Calculated properties

According to r²SCAN+D4, CrB-type NbB has an atomic volume of 11 Å³/atom. As measured, it has a volume of 11.39 Å³/atom (diffraction).

At the DFT (r2SCAN) level, B2 TiOs shows an atomic volume of 15 Å³/atom. Experiment gives it a volume of 14.47 Å³/atom (diffraction).

According to DFT (LDA), RhGa3 (P42/mnm) has a formation energy from the elements of -0.4 eV atom⁻¹. In experiments on RhGa3 (P42/mnm), the formation enthalpy is -179 kJ/mol (by direct synthesis calorimetry).

According to DFT (PBEsol), Bi4Si3O12 (I-43d) has an ε_inf of 4.32.

According to PBE0, Cs2AgF4 (Cmce) has an Ag spin moment of 0.61 Bohr magnetons.

According to LAK, cubic TiBr4 has a cell parameter a of 11.194 angstrom. When it is measured, a = 11.27 Å (D1_1 (SnI4 type), diffraction).

According to rVV10, Cr5B3 (I4/mcm) has a formation energy from the elements of -0.4 eV atom⁻¹. Measurements on Cr5B3 (I4/mcm) find a formation enthalpy of -248.9 kJ/mol (tetragonal, 298 K).

According to RPBE, mullite-type BiMn2O5 has a total (electronic + ionic) dielectric constant of 32.